Computed values

Calculations on LiNbS3 [R3c] with PBE yield a cell volume per atom of 20 Å3/atom.
In experiments on SiO2 (P42/mnm), the volume is 7.77 Å³/atom (300 K, diffraction). Calculations on rutile-type SiO2 with PBE yield a cell volume per atom of 8 Å3/atom.
In experiments on Ag (P63/mmc), the volume is 18.04 Å³/atom (diffraction). With EAM (force field), we obtain for 4H-Ag [P63/mmc] (started as P63/mmc) a cell volume per atom of 17 Å3/atom.
Calculations on Cd2SSe [P3m1] (+2.25% biaxial strain in the (0001) plane) with PBE+D4 yield a cell volume per atom of 28 Å3/atom.